Calculated properties

SevenNet-l3i5 (machine-learned potential) run on CdPb2S3 [Immm] finished: volume = 25 Å³ per atom
r²SCAN+D3(BJ)-ATM+SOC run on CuAuZnGeTe4 [No. 82] finished: density of states within about 0.2 eV of the Fermi level = 0.066 states/eV per atom
DFT-r2SCAN run on Ca2Pt5AuAl4 [No. 65], +1.5% uniaxial strain along [001], other dimensions held (remark: without LO-TO splitting) finished: highest zone-center phonon = 402 cm⁻¹
DFT-r2SCAN run on AuAlTe2 [No. 122] (remark: without LO-TO splitting) finished: highest zone-center phonon = 310 cm⁻¹
DFT-r2SCAN run on CsI2 [C2/m] finished: static dielectric constant = 11
DFT-r2SCAN run on Fr2WOCl5 [No. 107], at 4 GPa finished: density of states within about 0.2 eV of the Fermi level = 0.406 states/eV per atom
DFT-HSE06 run on ZrPd2Zn [No. 139] finished: volume = 16 Å³ per atom
vdW-DF run on Cd2Zn5Te7 [No. 160] finished: electron effective mass = 0.08 electron masses
DFT (LDA) run on ordered InP0.75As0.25 [No. 156] finished: hole mass (harmonic mean over directions) = 0.080 m_e
PET-OMAD-S (machine-learned potential) run on In6GaSb2As5 [No. 160] finished: shear modulus (Hill average) = 23.82 GPa, Young's modulus (Hill average) = 61.66 GPa, elastic constant C11 = 86.20 GPa, elastic constant C12 = 33.46 GPa, elastic constant C13 = 28.91 GPa, elastic constant C33 = 94.67 GPa
DFT-PBEsol run on Sr2HgO2Cl2 [No. 12], -0.5% biaxial strain in the (001) plane finished: lowest optical phonon at the zone centre (negative if imaginary) = 33.77 cm⁻¹, mean electronic relative permittivity = 3.635, long-wavelength refractive index (mean over directions) = 1.907
DFT (LDA) run on Hf2TaTiN2 [No. 38] finished: density of states within about 0.2 eV of the Fermi level = 0.422 states/eV per atom
DFT-r2SCAN run on Mg3HgO4 [Pmm2] finished: formation energy = -2.2 eV per atom
r²SCAN+D3(BJ)-ATM run on Nb3CN2 [No. 189] finished: density of states within about 0.2 eV of the Fermi level = 0.426 states/eV per atom
DFT-HSE06 run on L21 TiNi2Sn finished: density of states within about 0.2 eV of the Fermi level = 0.380 states/eV per atom, mean Fermi velocity = 4.756 10⁵ m/s
rVV10 run on TiNb2MoN4 [No. 25] finished: density of states within about 0.2 eV of the Fermi level = 0.221 states/eV per atom
PET-OMat-S (machine-learned potential) run on NaCdP [P63/mmc] finished: elastic constant C44 = 11.00 GPa, Poisson's ratio (Hill average) = 0.278, longitudinal speed of sound in a polycrystal = 3.609 km/s, transverse speed of sound in a polycrystal = 2.000 km/s, elastic Debye temperature = 230.2 K
DFT-r2SCAN run on MgCd3Se3S [R3m] finished: static dielectric constant = 9
TM run on InCu2SiS4 [No. 121], on the lattice of AuCu2SiS4 finished: density of states within about 0.2 eV of the Fermi level = 0.247 states/eV per atom
DFT (LDA) run on periclase (magnesium oxide) finished: Poisson's ratio (Hill average) = 0.187, longitudinal speed of sound in a polycrystal = 9.784 km/s, transverse speed of sound in a polycrystal = 6.069 km/s, elastic Debye temperature = 957.5 K; vs experimental value: Poisson's ratio 0.18 (298 K), longitudinal speed of sound 9.71 km/s (Voigt-Reuss-Hill average of measured elastic constants), transverse speed of sound 6.01 km/s (periclase, 298 K, isotropic average from elastic moduli), Debye temperature 940 K
DFT-r2SCAN run on V4WRu [P4/mmm] finished: theoretical band gap = 0.0 eV
DFT-PBEsol run on cubic diamond (carbon), -2.4% uniaxial strain along [111] finished: theoretical band gap = 4.0 eV; vs experimental value: unstrained C (diamond, Fd-3m): band gap 5.5 eV (300 K)
DFT (LDA) run on gallium(III) selenide [No. 109] finished: volume = 26 Å³ per atom; vs experimental value: Ga2Se3 (Cc): volume 24.56 Å³/atom (diffraction)
DFT-r2SCAN run on Al3P2Sb [No. 119], +1% uniaxial strain along [001] finished: lattice constant a = 4.021 Å, lattice constant c = 17.28 Å, density = 3.147 g/cm³, mean distance to the nearest neighbour = 2.442 Å, shortest distance from Al to its first shell of neighbours = 2.408 Å, longest distance from Al to its first shell of neighbours = 2.610 Å